CrO(PO4) (space group Ama2) / the RPA on the spins' coupling (on r2SCAN+U's orbitals) / RPA energy gain of ferromagnetic over antiparallel alignment -11 meV per magnetic atom
NaAsN2 (space group I-42d) / DFT-r2SCAN / density ρ 4.18 g/cm^3 / energy relative to competing phases 161 meV per atom / E_coh 3.49 eV per atom
NiPd2Cu (space group Fm-3m) / DFT-r2SCAN / mean atomic volume 13.1 Å3/atom
Fe2O3 (space group Cmc21), (110)-oriented surface / r2SCAN+U / VBM depth below vacuum 7.54 eV; vs measured: Fe2O3 (hematite (alpha, corundum type), R-3c): ionisation energy = 6.6 eV (film, photoelectron spectroscopy)
LiZnCo4Mo2N8 (space group P-42m), (102)-oriented surface / DFT-r2SCAN / surface energy γ 1.47 J m-2
NiScF7 (space group Imma) / DFT-r2SCAN / calculated energy gap 0.86 eV
BeB2C2 (space group Pm) / r2SCANh / calculated direct band gap 3.16 eV / density ρ 2.30 g/cm^3 / energy relative to competing phases 30 meV per atom
LiCo5Mn6Si12N24 (space group P1) / DFT-r2SCAN / net magnetization 0.08 μB per atom
Mn2Ir (space group I4/mmm) / DFT-r2SCAN / density ρ 11.84 g/cm^3 / energy relative to competing phases 19 meV per atom / E_coh 4.92 eV per atom / D(E_F) 0.33 per eV per atom
NiTi2NbN5 (space group C2/m) / DFT-r2SCAN / energy relative to competing phases 91 meV per atom / D(E_F) 0.03 per eV per atom
AgCu2AsS4 (space group I-4) / DFT-r2SCAN / E_form -0.21 eV per atom
LaNbO4 (space group P3121) / DFT-r2SCAN / calculated energy gap 4.79 eV; vs measured: LaNbO4 (C2/c): optical gap = 4.35 eV (from a fit that allows for excitons, at an unstated temperature, by diffuse reflectance, on a powder)
alpha-TeO2 (space group P41212), (112)-oriented surface / DFT-r2SCAN / surface energy γ 0.53 J m-2
Ti2MoFe6 (space group P63/mmc) / DFT-r2SCAN / E_form -0.07 eV per atom
Zr2CrAg (space group I4/mmm) / DFT-r2SCAN / net magnetization 0.00 μB per atom
TaRu16Si15 (space group Fm-3m) / DFT-r2SCAN / density ρ 9.13 g/cm^3 / E_coh 6.21 eV per atom / D(E_F) 0.138 per eV per atom